Computed values

ordered Na₀.₅Li₀.₅H (space group P4/mmm)
functional: DFT (PBEsol)
remark: doubtful
lowest optical phonon at the zone centre (negative if imaginary): 150.2 cm⁻¹

cubic NbN
functional: DFT (PBEsol)
density of states within about 0.2 eV of the Fermi level: 0.495 states/eV per atom
mean Fermi velocity: 8.250 10⁵ m/s

intermetallic RuPt₂Ni (space group P4/mmm), -2.4% [110] uniaxial strain
functional: DFT (PBE)
remark: without LO-TO splitting
highest zone-center phonon: 214 cm-1

cubic double perovskite Sr₂ZnMoO₆, under biaxial strain of -2% in the (110) plane
functional: DFT (PBE)
remark: doubtful
hole mass (harmonic mean over directions): 0.705 m_e

MnGa2O4 (space group Fd-3m)
functional: vdW-DF-cx
electron effective mass: 0.27 m_e

ordered ScIn₀.₅Ga₀.₅O₃ (space group R3), under biaxial strain of +1.5% in the (0001) plane
functional: DFT-LDA
theoretical smallest direct gap: 3.210 eV

GaBNSb (space group P6̄m2)
functional: r2SCAN+D4
formation energy: 0.58 eV/atom

rock-salt TaC (space group Fm-3m), -2% uniaxial strain along [111]
functional: PET-MAD-S 1.6 (machine-learned potential)
energy relative to the unstrained cell: 3.255 meV/atom
uniaxial stress, positive in tension: -4.593 GPa

Cd₂ZnSe₃ (cadmium zinc selenide) (space group Imm2)
functional: SevenNet-0+D3(BJ) (machine-learned potential)
volume: 26.6 Å³/atom

Sc2Al3BN6 (space group P3m1), on the lattice of Ga2Al3BN6
functional: DFT (PBE)
hole mass (harmonic mean over directions): 1.093 m_e

GaAl₂P₃ (gallium aluminum phosphide) (space group Imm2)
functional: r2SCAN meta-GGA
density: 2.937 g/cm³
mean distance to the nearest neighbour: 2.366 Å
lattice constant a: 3.867 Å
lattice constant b: 11.60 Å
lattice constant c: 5.462 Å
mean distance from the P site to its 4 nearest neighbours: 2.367 Å

Ni (space group Im-3m)
functional: DFT (PBE)
remark: doubtful: the cell is unstable against strain in DFT
elastic constant C11: 141.8 GPa
elastic constant C12: 222.0 GPa
elastic constant C44: 154.7 GPa

Ba3ZrTi2O9 (space group P-3m1)
functional: rigid-ion Morse (force field)
volume: 13.4 Å³/atom

intermetallic CoMnNi (space group P3m1)
functional: DFT (PBE)
remark: doubtful: it includes the strain energy of another functional's geometry
formation energy: 0.11 eV/atom

ordered Hf₀.₅Zr₀.₅N (space group C2/m), +3% [100] uniaxial strain
functional: DFT (PBE)
longest distance from N to its first shell of neighbours: 2.331 Å
mean transverse strain: -0.832 %

YSc3In2N6 (space group Cm), -0.75% uniaxial strain along [100]
functional: WC
remark: doubtful
electron effective mass: 0.35 m_e

ordered Sn₀.₅Ge₀.₂₅Si₀.₂₅ (space group P3m1)
functional: DFT (PBE)
remark: without LO-TO splitting
highest zone-center phonon: 324 cm-1

ordered GaAs₀.₈Sb₀.₂ (space group Cm), +3% [010] uniaxial strain
functional: DFT (PBEsol)
volume: 24.4 Å³/atom

Ta₃W₃N₄ (tantalum tungsten nitride) (space group P4mm)
functional: LAK
density of states within about 0.2 eV of the Fermi level: 0.250 states/eV per atom

CuSnO₂ (copper tin oxide) (space group P4mm), pressure: 2 GPa
functional: rev-vdW-DF2
density of states within about 0.2 eV of the Fermi level: 0.443 states/eV per atom
mean Fermi velocity: 3.434 10⁵ m/s

AlB₅N₄P₂ (space group Cm)
functional: MACE-MPA-0 (machine-learned potential)
remark: doubtful: it includes the strain energy of another functional's geometry
formation energy: -0.48 eV/atom

tetragonal K₂SnBr₆ (space group P4/mnc)
functional: DFT (PBE)
density: 3.511 g/cm³
mean distance to the nearest neighbour: 2.842 Å
lattice constant a: 7.555 Å
lattice constant c: 11.21 Å
shortest distance from Sn to another atom: 2.650 Å
measured: K2SnBr6 (phase not stated): density 3.783 g/cm³

ordered Mg₀.₅Zn₀.₅O (space group I4₁/amd), uniaxial [100] strain of +1%, laterally clamped
functional: HSE06@PBE
theoretical smallest direct gap: 4.686 eV
measured: Mg0.5Zn0.5O (alloy, P63mc): band gap 4.5 eV (film)

ordered Mg₀.₂₅Zn₀.₇₅S (space group P3m1), +1.5% biaxial (0001) strain at constant perpendicular cell length
functional: HSE06 hybrid DFT
theoretical band gap: 3.47 eV
measured: Mg0.25Zn0.75S (alloy, P63mc): band gap 3.95 eV (film, 300 K, optical transmission)

MgAl₂ZrO₆ (magnesium aluminum zirconium oxide) (space group R32)
functional: MACE-MPA-0+D3(BJ) (machine-learned potential)
formation energy: -3.18 eV/atom

WC-type MoC
functional: DFT-LDA
formation energy: -0.23 eV/atom
measured: formation enthalpy -8.4 kJ/mol (simple hexagonal, 298 K)

TaNbO₅ (tantalum niobium oxide) (space group I4mm)
functional: DFT (PBE)
volume: 19.1 Å³/atom

ordered In₀.₇₅Ga₀.₂₅As₀.₂₅Sb₀.₇₅ (space group Pmm2)
functional: PET-OMAD-S (machine-learned potential)
volume: 31.4 Å³/atom

ordered Sn₀.₇₅Ge₀.₂₅Te, 2D sheet
functional: DFT (PBE)
remark: doubtful
ionization potential: 4.04 eV

ordered Mg₀.₂₅Cd₀.₂₅Zn₀.₅O (space group P1)
functional: DFT (PBE)
theoretical band gap: 0.80 eV

intermetallic Fe₂Ni₃ (space group I4/mmm)
functional: DFT (PBE)
density of states within about 0.2 eV of the Fermi level: 0.721 states/eV per atom
spin polarisation near the Fermi level: -52.85 %
largest spin moment on one atom: 2.642 μB

intermetallic WNb₆ (space group Fmmm), -2.4% [100] uniaxial strain
functional: MACE-MPA-0 (machine-learned potential)
volume: 17.8 Å³/atom